At the PET-MAD-S 1.6 (machine-learned potential) level, the (11-20) surface of PdAu2 intermetallic [R-3m] (7.1 Å thin film) shows a surface energy σ of 1.31 J/m^2.

At the PET-MAD-S 1.6 (machine-learned potential) level, Cs2K2Mg4SbAs3 [I4mm] shows a transverse elastic wave velocity in the polycrystal of 2.064 km s⁻¹ and a θ_D from the mean sound velocity of 216.8 K.

According to DFT (LDA), the (11-20) surface of La4In3 intermetallic [R-3] (14.6 Å thin film) has a workfunction of 2.95 eV.

According to DFT (PBEsol), the (100) surface of β-platinum dioxide [Pnnm] (8.9 Å thin film) has a workfunction of 6.69 eV.

At the DFT (PBEsol) level, the (100) surface of Na1 P1 Se3 [P-1] (5.9 Å thin film) shows an electron affinity of 4.12 eV.

According to hybrid DFT (HSE06), Rh2CoAl intermetallic [P3m1] (remark: doubtful: it includes the strain energy of another functional's geometry) has an enthalpy of formation of -0.31 eV/atom.

According to hybrid DFT (HSE06), the (10-10) surface of Mg3Y3CuZn2 [P-62m] (12.8 Å film) has a D(E) averaged from about 0.2 eV below to about 0.2 eV above E_F of 0.735 states/eV per atom.

At the DFT (PBEsol) level, Ac1 Na1 Po2 [R-3m] shows a cell volume per atom of 37.8 Å³ per atom.

At the HSE12s level, a neutral niobium vacancy in Ti2NbZn intermetallic [P4/mmm] (simulation box of 32 atoms) shows a D(E) averaged from about 0.4 eV below to about 0.4 eV above E_F of 0.862 states/eV per atom.

At the optB88-vdW level, the (110) surface of Ba3Mg4La intermetallic [P4/mmm] (14.6 Å thin film) shows a calculated band gap E_g of 0.00 eV.

At the r2SCAN+SOC level, Ba2Ca3Ag2 [C2/m] shows a cell volume per atom of 38.8 Å³ per atom.

According to SCAN, a silicon-on-gallium substitution in gallium aluminum arsenide (Ga2AlAs3) [I-4m2] (doped at 1 in 10, biaxially strained by -1.2% in the (001) plane) has a calculated largest gap near E_F of 1.124 eV and a calculated E_LUMO − E_HOMO of 0.000 eV.

According to TM, the (11-20) surface of MgLaNi2Ga2 intermetallic [P-3m1] (8.4 Å thin film) has a calculated band gap E_g of 0.00 eV.

At the DD-RSH-CAM level, potassium cadmium lead oxide (K2CdPbO4) [P2/m] shows a calculated E_LUMO − E_HOMO of 3.497 eV.

At the r2SCAN+D3(BJ)-ATM+SOC level, Ga3 In3 P4 Sb2 [P1] shows a D(E) averaged from about 0.4 eV below to about 0.4 eV above E_F of 0.042 states/eV per atom.

At the HISS level, a manganese-on-bismuth substitution in trirutile-type MgBi2O6 (substituted fraction x = 1/8) shows a calculated largest gap near E_F of 0.778 eV, a calculated E_LUMO − E_HOMO of 0.767 eV, a net spin magnetic moment per cell of 2 Bohr magnetons and a maximum local spin moment of 2.766 Bohr magnetons. As measured, undoped MgBi2O6 (P42/mnm) has an optical gap of 1.61 eV (diffuse reflectance).

According to N12, a tantalum-on-aluminum substitution in D0c Pt3Al (substituted fraction x = 1/8) has a D(E) averaged from about 0.4 eV below to about 0.4 eV above E_F of 0.533 states/eV per atom.

According to r2SCAN+SOC, the (110) surface of Ti4TaRu5 intermetallic [P4/mmm] (4.3 Å thin film) has a workfunction of 4.41 eV.

At the r2SCAN+D3(BJ) level, neutral antisite selenium on the sulfur sublattice (site 8 of 8) in Hf5 S8 Se2 [P3m1] (simulation box of 45 atoms) shows a calculated largest gap near E_F of 0.934 eV and a calculated E_LUMO − E_HOMO of 0.934 eV. Experimentally, undoped HfS1.6Se0.4 (alloy, P-3m1) has a band gap of 1.73 eV (300 K, optical absorption edge).

According to DFT (r2SCAN), neutral antisite selenium on the gold sublattice in Au1 Cs5 O2 Se1 [P4/mmm] (simulation box of 36 atoms) has a calculated largest gap near E_F of 1.454 eV.

At the mBEEF level, a (110) thin film of Sr3Zn2Sn4 intermetallic (around 9 Å in thickness, indices relative to the ordered structure's axes) shows a D(E) averaged from about 0.2 eV below to about 0.2 eV above E_F of 0.485 states/eV per atom.

At the DFT (r2SCAN) level, the (001) surface of C1 Hf2 N2 Zr1 [Immm] (9.7 Å thin film) shows a workfunction of 2.86 eV.

According to r2SCAN+D3(BJ), indium(III) telluride [P1] (remark: doubtful) has a calculated direct gap E_g,dir of 0.869 eV. Measurements on In2Te3 (F-43m) find a smallest direct gap of 1.14 eV (298 K).

According to DFT (r2SCAN), MnRhSb [F-43m] has a D(E) averaged from about 0.4 eV below to about 0.4 eV above E_F of 0.587 states/eV per atom, a spin polarisation in the vicinity of the Fermi level of 2.73 % and a maximum local spin moment of 4.029 Bohr magnetons.